compound & space group & system & functional & theoretical bandgap [eV] & observed \\
\hline
LiInS$_2$ (lithium indium disulfide) & #141 & - & HSE06@PBE & 1.77 & LiInS2 (Pna21): band gap = 3.59 eV (298 K) \\
ordered Si$_{0.5}$Ge$_{0.5}$ & #69 & at 1 GPa & M06-SX & 0.30 & Si0.5Ge0.5 (alloy, amorphous): optical gap = 1.45 eV (film, hydrogenated a-Si,Ge:H, about 50 at.% Ge, glow discharge, Tauc plot) \\
rock-salt magnesium selenide & #225 & +4.5% biaxial strain in the (110) plane, other dimensions held & M06-HF & 6.98 & unstrained MgSe (zinc blende, F-43m): band gap = 4.05 eV (300 K) \\
ZrTaVSi6 & P2 & - & HISS+SOC & 0.00 & - \\
Mg$_2$In$_2$Se$_3$Te$_2$ & #164 & - & B1WC & 1.95 & - \\
SrCuO$_2$ & #63 & +3.6% shear strain between [010] and [001] & HSE12s & 0.00 & SrCuO2 (Cmcm): optical gap = 1.42 eV (roughly, for light polarised along the Cu–O chains, at 300 K, by optical absorption and photoreflectance, on a single crystal) \\
AsSeCl & #11 & - & DD-r2SCANH & 1.72 & - \\
RbHg$_2$InSe$_4$ & #23 & on the lattice of CsHg2InSe4 & RS-DDH & 2.82 & - \\
InB4PSb2As2 & P1 & - & HSE06 hybrid DFT & 1.43 & - \\
LaIr$_3$Pt$_2$ & #191 & - & HSE06 hybrid DFT & 0.00 & - \\
TaNiSi & #189 & on the lattice of ZrNiSi & optB86b-vdW & 0.00 & - \\
NbSi4C5 & P3m1 & - & r2SCAN meta-GGA & 0.00 & - \\
ordered Mg$_{0.5}$Cd$_{0.5}$Te & #26 & - & r2SCAN+D3(BJ)-ATM+SOC & 1.81 & - \\
ordered Cd$_{0.25}$Zn$_{0.75}$Te & #215 & on the lattice of PbZn3Te4 & HSE06 hybrid DFT & 1.51 & - \\
BeZn$_3$Te$_4$ & #215 & - & DFT (PBEsol) & 1.77 & - \\
Cu$_2$AlBSe$_4$ & #82 & - & GW (G0W0@r2SCAN) & 2.29 & - \\